Simulation summary

2H-SiC (P63mc), +1.6% biaxial strain in the (11-20) plane, other dimensions held by r2SCAN+D4 -> calculated direct band gap 4.458 eV [observed: unstrained SiC (3C, F-43m): smallest direct gap 6.0 eV (298 K)]
ε-TiH2, external pressure of 9 GPa by DFT-PBEsol -> bulk modulus B 185 GPa [observed: TiH2 (I4/mmm): bulk modulus 142 GPa (powder, synchrotron X-ray diffraction to 90 GPa)]
L12 LuAl3 by DFT-PBEsol (remark: doubtful) -> dimensionless electron–phonon coupling λ_el-ph 0.248
cubic BAs (F-43m), +1.2% biaxial strain in the (001) plane by PBE0@PBE -> calculated band-gap energy 2.2 eV [observed: unstrained BAs (cubic (zinc blende), F-43m): band gap 1.82 eV (single crystal, 300 K, UV-visible absorption)]
TaVN2 (Pmm2, no. 25) by PET-OMat-S (machine-learned potential) -> Hill shear modulus 223.4 GPa, VRH Young's modulus 547.3 GPa, ν_VRH 0.225, longitudinal wave speed c_L in a polycrystal 7.580 km/s, v_t (polycrystal) 4.516 km/s, Debye temperature from elastic wave velocities 694.3 K
ordered BeTe0.5Se0.5 (P-4m2, no. 115) by DFT-PBEsol -> average lattice thermal conductivity at 300 K 54.57 W/mK, in-plane (⊥ c) lattice thermal conductivity at 300 K 59.52 W/mK, c-axis lattice thermal conductivity at 300 K 44.68 W/mK, κ_l,avg (300 K, no isotope scattering) 86.80 W/mK
body-centered cubic Li, (111) in-plane biaxial strain of -2.25% by DFT-PBEsol (remark: doubtful: differences from other cells or methods may come from unequal k-meshes, smearings or other settings) -> ρ(300 K) 12 micro-ohm cm [observed: unstrained Li (Im-3m): resistivity 8.47 μΩ cm (273 K, printed as conductivity)]
ordered Sc0.25Ga0.5In0.25N (Cmmm, no. 65) by DFT (LDA) -> DOS near E_F (about ±0.2 eV) 0.104 states/eV per atom
GaBP2 (P3m1, no. 156), +3.6% (0001) biaxial strain, out-of-plane dimension fixed by SCAN -> m_e* 0.33 m₀
3R-CuAlO2, external pressure of 8 GPa by revPBE -> calculated direct band gap 2.546 eV
zinc-blende AlP, (001) in-plane biaxial strain of -1.2% by DFT-PBEsol -> bulk modulus B 91 GPa [observed: unstrained AlP (F-43m): bulk modulus 95 GPa]
B32 LiZn by DFT-PBEsol -> ρ(300 K) 7 micro-ohm cm